First-principles data

revPBE gives monoclinic ordered GeS0.5Se1.5 [C2, No. 5] an E_form of -0.26 eV/atom.

DFT-PBE predicts that NaLaS2 [R-3m] has a theoretical smallest direct gap of 2.972 eV.

mBJ gives hexagonal CO2 [P6222, No. 180] (P = 6 GPa) (remark: doubtful) a hole effective mass (harmonic mean over directions) of 2.063 m_e.

MACE-MPA-0 (machine-learned potential) gives monoclinic Hf3N6TiZr2 [Cm, No. 8] an E_form of -1.78 eV/atom.

rev-vdW-DF2 gives monoclinic ordered Sn0.25Ge0.75S0.25Se0.75 [Pm, No. 6] (P = 2 GPa) a hole effective mass (harmonic mean over directions) of 0.259 m_e.

HSE06@PBE predicts that Se [P3121] (+4.5% biaxial strain in the (0001) plane, other dimensions held) has a theoretical VBM–CBM gap of 1.27 eV. In the lab, unstrained Se (hexagonal, P3121) shows a band gap of 1.77 eV.

DFT-PBEsol predicts that monoclinic Al8Mo3 [C2/m, No. 12] (uniaxially strained by -1% along [010]) has a theoretical VBM–CBM gap of 0.00 eV.

LAK predicts that cubic Cd2Sc [Fd-3m, No. 227] has a density of states within about 0.2 eV of the Fermi energy of 0.892 states/eV per atom.

PW91 gives trigonal Ge7Sn5 [P3, No. 143] (shear strain of +2.4% between the [0001] and [11-20] directions) a density of states within about 0.4 eV of the Fermi energy of 0.105 states/eV per atom.

DFT (LDA) gives a freestanding sheet of GeSe (-3% in-plane biaxial strain) (remark: doubtful: the k-points may have missed a band edge, or a crossing of bands) an ionization potential of 3.94 eV.

MACE-MPA-0 (machine-learned potential) gives tetragonal BaO2RuS [P4/mmm, No. 123] (remark: without LO-TO splitting) a highest optical phonon frequency at Γ of 296 1/cm.

rev-vdW-DF2 gives cubic AuCuPtSn [F-43m, No. 216] a density of states within about 0.2 eV of the Fermi energy of 0.429 states/eV per atom and an average electron speed at the Fermi level of 8.352 10⁵ m/s.

DFT-PBE predicts that cubic Co16GeSi6Ta6 [Fm-3m, No. 225] has a mean atomic volume of 12.1 A^3/atom.

DFT-PBE gives TlGaSeTe [Fmmm] (+2% uniaxial strain along [100], other dimensions held) a me* of 0.47 m_e.

DFT (LDA) gives In2Ga3AuAs6 [P3m1] a theoretical VBM–CBM gap of 0.00 eV.

DFT-PBE gives antifluorite Li2Se [Fm-3m, No. 225] (under biaxial strain of +1% in the (110) plane) a static relative permittivity of 8.4.

LAK gives trigonal Ge13Pb3 [P3m1, No. 156] (shear strain of +2.25% between the [1-100] and [0001] directions) a density of states within about 0.4 eV of the Fermi energy of 0.128 states/eV per atom.

DFT-HSE06 gives a freestanding sheet of BiBr3 an ionization potential of 7.98 eV.

DFT (LDA) gives Mo2C [Pbcn] (+0.5% biaxial strain in the (001) plane) a lattice parameter a of 4.712 angstrom, a lattice parameter b of 5.997 angstrom, a lattice parameter c of 5.128 angstrom, a density ρ of 9.345 g cm⁻³, an average distance from each atom to its closest neighbor of 2.074 angstrom and a shortest C–X distance (X in the first shell) of 2.074 angstrom. In the lab, Mo2C (Pbcn) shows a = 4.737, b = 6.032, c = 5.202 Å (powder XRD, on the paper's own axes). In the lab, unstrained Mo2C (β, orthorhombic, Pbcn) shows a density of 9.18 g/cm³.

DFT (LDA) predicts that a freestanding sheet of PtSe2Te2Ti (uniaxial strain of +1% parallel to the shortest primitive vector) has a theoretical VBM–CBM gap of 0.00 eV.

vdW-DF-C09 gives TiS2 [P-3m1] a compression modulus of 48 GPa. As measured, TiS2 (P-3m1) has a bulk modulus of 45.9 GPa (by x-ray diffraction under pressure).

SCAN predicts that L10 CoPd has a magnetic moment of 1.16 μ_B/atom. In experiments on CoPd (Fm-3m), the saturation moment per atom is 1.16 μB (extrapolated to 0 K and infinite field, magnetic induction).

SevenNet-l3i5 (machine-learned potential) gives monoclinic Cu2Te [C2/c, No. 15] an E_form of 0.10 eV/atom. In the lab, Cu2Te (hexagonal, P6/mmm) shows a formation enthalpy of -41.8 kJ/mol (298 K).

DFT-PBEsol gives rock-salt HfN [Fm-3m, No. 225] (P = 1.5 GPa) a lattice parameter a of 4.489 angstrom, a density ρ of 14.13 g cm⁻³, an average distance from each atom to its closest neighbor of 2.245 angstrom, a shortest N–X distance (X in the first shell) of 2.245 angstrom, a maximum distance from N to its first-shell neighbors of 2.245 angstrom and a relative volume change of -0.515 %. Experiment gives HfN (Fm-3m) at ambient pressure a density of 14 g/cm³ (theoretical density). Experiment gives HfN (NaCl type, Fm-3m) at ambient pressure a = 4.5 Å.

DFT-PBE predicts that tetragonal B4Ni15Y5 [P4/mmm, No. 123] has a lattice parameter a of 3.774 angstrom and a lattice parameter c of 21.84 angstrom.

DFT-PBE predicts that SrCaTiSnO6 [I-4] has a theoretical VBM–CBM gap of 2.84 eV.

DFT-PBE predicts that Er2MnGa10 [I4/mmm] has a mean atomic volume of 19.2 A^3/atom.

PBE+D3(BJ) predicts that tetragonal CdO [P4/nmm, No. 129] has a lowest q = 0 optical phonon frequency ν_opt (minus sign if imaginary) of -217.1 1/cm.

MACE-MPA-0 (machine-learned potential) predicts that trigonal Au2O4SnSr [P-3m1, No. 164] has a mean atomic volume of 17.7 A^3/atom.

DFT-PBE gives monoclinic ordered W0.5Mo0.5O3 [P21/m, No. 11] (P = 8 GPa) a theoretical VBM–CBM gap of 0.18 eV.

SevenNet-0 (machine-learned potential) gives alpha-quartz O2Si a single-crystal elastic constant C44 of 54.64 GPa, a ν (Hill average) of 0.058, a polycrystalline longitudinal elastic wave velocity vl of 6.088 km/s, a transverse elastic wave velocity in the polycrystal of 4.171 km/s and a θD from the mean sound velocity of 569.9 K. Experimentally, O2Si (P3221) has a C44 of 57.3 GPa (α-quartz, single crystal), a Poisson's ratio of 0.08 (quartz, isotropic mean value for mineral), a longitudinal speed of sound of 6.05 km/s (α-quartz, 298 K), a transverse speed of sound of 4.09 km/s (295 K, Voigt-Reuss-Hill average of measured elastic constants) and a Debye temperature of 570 K (α-quartz, 298 K, from elastic constants).

DFT-PBEsol predicts that tetragonal ErNbS4 [I-4m2, No. 119] has a lattice parameter a of 4.984 angstrom, a lattice parameter c of 10.95 angstrom, a density ρ of 4.744 g cm⁻³ and an average distance from each atom to its closest neighbor of 2.448 angstrom.